At the GAM level, Zr₄Rh₄Sb₃As (space group P-43m) shows a V/N of 20.6 Å³ per atom. According to HSE06, silver indium selenide (space group Pna2₁) has a V/N of 28.3 Å³ per atom. Experiment gives AgInSe2 (I-42d) a volume of 27.00 Å³/atom (diffraction).